1. TiSnO4 (space group I-4m2, no. 119), In at the Sn position, sublattice concentration 1/5: PBE maximum site-projected spin moment 0.116 Bohr magnetons
2. Y4Ta2Nb2O15N (space group P1, no. 1): r2SCAN maximum site-projected spin moment 0.572 Bohr magnetons
3. Si (space group C2/m, no. 12), neutral monovacancy (site 4 of 4), 48-site supercell: HSE06 maximum site-projected spin moment 0.039 Bohr magnetons
4. scacchite (MnCl2) (space group R-3m, no. 166): LDA (VWN)+U (remark: not the ground state) maximum site-projected spin moment 4.571 Bohr magnetons
5. Hf3VO8 (space group C2/m): AM05 maximum site-projected spin moment 0.983 Bohr magnetons
6. CdBe4S3Se2 (space group R3m, no. 160), neutral Be-on-S antisite defect (site 1 of 3), 40-site supercell: PBEsol maximum site-projected spin moment 0.342 Bohr magnetons
7. GaAlAs2 (space group P3m1, no. 156), Ti at the Ga position (site 3 of 3), sublattice concentration 1/9: LDA maximum site-projected spin moment 0.775 Bohr magnetons
8. NiBr2, sheet: PBEsol maximum site-projected spin moment 1.366 Bohr magnetons
9. EuAg4Au (space group Cmmm, no. 65): r2SCAN maximum site-projected spin moment 6.571 Bohr magnetons
10. MnBi2Te4, sheet: PBEsol maximum site-projected spin moment 4.050 Bohr magnetons
11. Al6PAs5 (space group P3m1, no. 156), neutral Al monovacancy (site 6 of 6), 48-site supercell: PBEsol maximum site-projected spin moment 0.207 Bohr magnetons
12. β-K2CO3, neutral interstitial Cu atom, 36-site supercell: r2SCAN+D4 (remark: doubtful: the result may have an error that comes from the set-up or the analysis) maximum site-projected spin moment 0.115 Bohr magnetons
13. Ba2LaNbO6 (space group C2/m, no. 12), F at the O position (4-fold site), 16.7% F substitution: PBE (remark: doubtful) maximum site-projected spin moment 0.376 Bohr magnetons
14. TiIrBr6 (space group C2, no. 5), ultrathin sheet, thickness 1 layer: PBE+D3(BJ) maximum site-projected spin moment 0.840 Bohr magnetons
15. Cs3VCr2F12 (space group Amm2): HSE03 maximum site-projected spin moment 2.370 Bohr magnetons
16. CoV2O6 (space group C2/m, no. 12): PBEsol+U maximum site-projected spin moment 2.628 Bohr magnetons; vs experiment: ordered moment 4.77 μB (for Co, including a large orbital part, at 4 K, by neutron diffraction, on a powder)
17. VCrF6 (space group R-3, no. 148): r2SCAN maximum site-projected spin moment 2.901 Bohr magnetons, ΔH_mix relative to VF3 (R-3c) and CrF3 (R-3c) -4.866 meV atom⁻¹
18. Li2CrF6(100) surface (space group P42/mnm, no. 136), film 9.1 angstroms in thickness: PBEsol maximum site-projected spin moment 1.599 Bohr magnetons
19. Na5ReO6 (space group C2/m, no. 12), Mg at the Na position (site 1 of 3), 20% Mg substitution: PBE (remark: doubtful) maximum site-projected spin moment 0.780 Bohr magnetons
20. Rb2LiFeF6(11-20) surface (space group P-3m1, no. 164), film 12.1 angstroms in thickness: PBEsol maximum site-projected spin moment 4.090 Bohr magnetons
21. AgCrP2Se6 (space group C2, no. 5), ultrathin sheet, thickness 1 layer: rev-vdW-DF2 maximum site-projected spin moment 2.859 Bohr magnetons
22. β-Mn2V2O7(010) surface (space group C2/m, no. 12), film 12.8 angstroms in thickness: r2SCAN maximum site-projected spin moment 3.977 Bohr magnetons
23. Cs4NaLiCo2F12 (space group R3m, no. 160): PBE+U maximum site-projected spin moment 3.257 Bohr magnetons
24. MgCoF4 (space group Cmmm, no. 65): PBEsol maximum site-projected spin moment 2.627 Bohr magnetons, G_Hill 41.05 GPa, modulus of elasticity (Hill average) 108.9 GPa, νH 0.326, polycrystalline longitudinal elastic wave velocity vl 6.381 km/s, speed of sound (shear waves, polycrystal) 3.241 km/s
25. MgZrTiO5 (space group Amm2, no. 38), N at the O position (next to 2 Mg and 2 Ti), 10% N substitution: r2SCAN (remark: doubtful: two programs disagree under PBEsol) maximum site-projected spin moment 0.548 Bohr magnetons
26. HfVO4(010) surface (space group Cmmm, no. 65), film 10.0 angstroms in thickness: PBE maximum site-projected spin moment 1.309 Bohr magnetons
27. TiMoN2 (space group P3m1, no. 156), O at the N position (site 2 of 4), 25% O substitution: LDA maximum site-projected spin moment 0.000 Bohr magnetons
28. tetragonal LiH2N, C at the N position, 12.5% C substitution: r2SCAN (remark: doubtful: two programs disagree under PBEsol) maximum site-projected spin moment 0.418 Bohr magnetons
29. Pa4S7O (space group P-43m, no. 215): HSE06 maximum site-projected spin moment 0.783 Bohr magnetons
30. TaNbO5 (space group Pmm2), N substituting for O (site 3 of 6), 10% N: PBEsol (remark: doubtful) maximum site-projected spin moment 0.608 Bohr magnetons
31. TaCrN2 (space group P3m1): HSE06 maximum site-projected spin moment 2.493 Bohr magnetons
32. Fe2CoO3 (space group I4/mmm): PBEsol maximum site-projected spin moment 3.668 Bohr magnetons